α-WO3 (P4/nmm), +1.5% equibiaxial strain in (001) by PBEsol => lowest optical phonon at the zone centre (negative if imaginary) -242.9 cm⁻¹
MgHgSeTe (R3m) by PBEsol => volume 30.5 Å³ per atom
HgZnSe2 (R3m) by MACE-MPA-0+D3(BJ) (machine-learned potential) => volume 26.0 Å³ per atom
Ti3W3Al2C4 (P3m1), in the unit cell of Zr3W3Al2C4 by LDA => density of states within about 0.4 eV of the Fermi level 0.463 states/eV per atom
CuSbPBr (P3m1) by MACE-MPA-0+D3(BJ) (machine-learned potential) => bulk modulus 49 GPa
MgZnO2 (C2/m), +3% uniaxial strain along [010] by r2SCAN+D3(BJ)-ATM => energy relative to the unstrained cell 6.858 meV/atom, uniaxial stress, positive in tension 7.515 GPa
LiAlPtSn (F-43m) by WC => density of states within about 0.2 eV of the Fermi level 0.241 states/eV per atom, mean Fermi velocity 7.329 10⁵ m/s
Hf2ZrTiO8 (I-42m) by WC => formation energy -3.53 eV per atom
Ni4CuIn5 (P4/m) by LDA => volume 14.6 Å³ per atom
CuScCr2Se6 (R3) by SevenNet-0 (machine-learned potential) => lowest optical phonon at the zone centre (negative if imaginary) 40.67 cm⁻¹
PtPdNiSi (Pmc21) by PET-OMat-S (machine-learned potential) (remark: without LO-TO splitting) => highest zone-center phonon 406 cm⁻¹
InGaPAs (R3m), -0.5% equibiaxial strain in (0001) by PBE (remark: without LO-TO splitting) => highest zone-center phonon 326 cm⁻¹
In2GaAlO6 (Cm) by PBE => electron effective mass 0.22 electron masses
InWO3 (Pm-3m), ε_[001] = -1.5%, uniaxial by PET-OMat-S (machine-learned potential) => lowest optical phonon at the zone centre (negative if imaginary) 78.17 cm⁻¹
InVP2Br2 (P-6m2), +1% biaxial strain parallel to (0001), zero out-of-plane strain by PBE+D3(BJ) => mean distance to the nearest neighbour 2.604 Å, shortest distance from In to its first shell of neighbours 2.925 Å, longest distance from In to its first shell of neighbours 2.925 Å
BaSr2Ti3O9 (P4/mmm), ε_[110] = +1.5%, uniaxial by PET-OMat-S (machine-learned potential) => volume 12.6 Å³ per atom
ZrTiS4 (P4/nbm) by PBE => volume 19.8 Å³ per atom
As, 2D slab by PBEsol => lattice constant a 3.697 Å, lattice constant b 4.444 Å, mean distance to the nearest neighbour 2.457 Å, height between the outermost atoms 2.398 Å
ZrGeTe (P4/nmm), ε_[001] = +2.4%, uniaxial by PBE+D3(BJ) => mean transverse strain -0.769 %
MgHg3Ge2Se8 (C2) by PBE => lattice constant a 8.229 Å, lattice constant b 11.54 Å, lattice constant c 8.232 Å, density 5.960 g/cm³, mean distance to the nearest neighbour 2.492 Å, β of the conventional cell 90.02 °
PtSe2, sheet, +2.4% uniaxial strain in its plane, at right angles to a shortest lattice vector by HSE06 => electron affinity 4.26 eV
Na5LiF6 (C2/m), ε_[100] = -0.5%, uniaxial by PBE => electron effective mass 0.59 electron masses
cubic BaTiO3, -3% equibiaxial strain in (111) by PBE => volume 12.5 Å³ per atom; vs lab value: unstrained BaTiO3 (Pm-3m): volume = 13.14 Å³/atom (298 K, diffraction)
W2NbCN2 (Cm), Cm order with 67% unlike pairs by rev-vdW-DF2 (remark: doubtful: it includes the strain energy of another functional's geometry) => energy relative to the Pm order 10.41 meV/atom
Hf2Zr5N7 (R-3m) by PBE => formation energy -1.76 eV per atom
In3GaSb4 (Amm2), under 6 GPa pressure by PW91 => theoretical band gap 0.00 eV
Rb2WF4Cl2 (P4/mmm) by PET-MAD-S 1.6 (machine-learned potential) (remark: doubtful: it relaxed to a cell whose proportions differ from the given one's by over 8%; without LO-TO splitting) => highest zone-center phonon 588 cm⁻¹
AuCu3Sn4 (P2/m) by PET-OMAD-S (machine-learned potential) => volume 19.3 Å³ per atom
GaAl7As8 (P-4m2), +3% equibiaxial strain in (001) by PBEsol (remark: without LO-TO splitting) => highest zone-center phonon 369 cm⁻¹
CdHg2ZnS4 (Amm2) by PBEsol (remark: doubtful: the gap is so narrow that the bands may be inverted) => hole mass (harmonic mean over directions) 0.109 m_e
CoNiTi2O6 (R3) by LAK => density of states within about 0.2 eV of the Fermi level 0.688 states/eV per atom, spin polarisation near the Fermi level -100 %, largest spin moment on one atom 2.665 μB
SiGe3C4 (P-43m), +3% equibiaxial strain in (111) by HSE06@PBE => theoretical band gap 2.30 eV